First-principles data

crystal; space group; system; lab value; functional; mean atomic volume [Å³/atom]
ZrSn2S3Se3; P3m1; -; -; PET-OMAD-S+D3(BJ) (machine-learned potential); 22.2
AgGeP; R3m; -; -; PET-OMAD-S (machine-learned potential); 21.6
Rh2In3; P-3m1; -1.6% uniaxial strain along [0001]; -; SCAN+rVV10; 18.7
Ba4Zn3AgGe4; I-42m; -; -; HSE; 27.2
MnTiF6; Fm-3m; -2% uniaxial strain along [111]; -; GGA-PBEsol; 15.4
L10 CoPd; -; -; -; PET-OMat-S (machine-learned potential); 13.3
Y2GaAl; Fm-3m; -; -; GGA-PBEsol; 22.3
InB3P2As2; Amm2; -; -; TM; 15.8
Sr3CaAg6In2; Pm; -; -; GAM; 29.1
zirconia; C2/m; -; ZrO2 (P21/c): volume = 11.73 Å³/atom (298 K, diffraction); PET-OMat-S (machine-learned potential); 15.2
Ga2TeS4; C2/m; -; -; DFT-LDA; 21.9
Nb3Ru4Ag; I4/mmm; -; -; GGA-PBEsol; 15.3
Cs3As2Cl9; P-3m1; -; -; MACE-MPA-0+D3(BJ) (machine-learned potential); 30.8
vanadium diboride; R-3m; -1.6% uniaxial strain along [0001]; unstrained VB2 (P6/mmm): volume = 7.82 Å³/atom (diffraction); SevenNet-0 (machine-learned potential); 8.5
Li4NCl; R-3m; -1% biaxial strain in the (0001) plane; -; PET-OMat-S (machine-learned potential); 12.5
cubic niobium carbide; -; -1% biaxial strain in the (110) plane; unstrained NbC (Fm-3m): volume = 11.16 Å³/atom (diffraction); GGA-PBEsol; 10.9
Ti4Ir; I4/m; -; -; HSE; 15.9
Zr2Au; I4/mcm; -; Zr2Au (I4/mmm): volume = 20.52 Å³/atom (diffraction); EAM (force field); 22.6
Lu2Ni2Te; P-6m2; -; -; PET-OMat-S (machine-learned potential); 21.2
Pb3Sn3SeS5; Cm; -0.75% biaxial strain in the (100) plane; -; HSE; 27.2
Hf2Co; I4/mcm; -; -; HSE; 17.9
TaNbMoPd; F-43m; -; -; GGA-PBEsol; 16.3
Pb7Si; R3m; -; -; HSE; 38.6
BaAgAu2Zn; I-4m2; -; -; DFT-LDA; 21.7
AlInO2; I4mm; +2% uniaxial strain along [110]; -; r²SCAN; 15.2
NiAlGe; F-43m; at 8 GPa; -; PET-OMAD-S (machine-learned potential); 13.7
Ge6SiC; P3m1; -; -; MS0; 19.6
TlPS3; Immm; -; volume = 24.65 Å³/atom (diffraction); PET-OMAD-S (machine-learned potential); 23.7
cubic antiperovskite Ca3SnO; -; -; volume = 22.59 Å³/atom (diffraction); CHGNet 0.3.0 (machine-learned potential); 23.0
Al2BAs3; P3m1; -0.5% uniaxial strain along [0001]; -; N12; 19.3
In2AlN3; P3m1; at 15 GPa; -; PET-OMAD-S (machine-learned potential); 12.7
WRu2Ni; P4/mmm; -; -; GGA-PBEsol; 13.1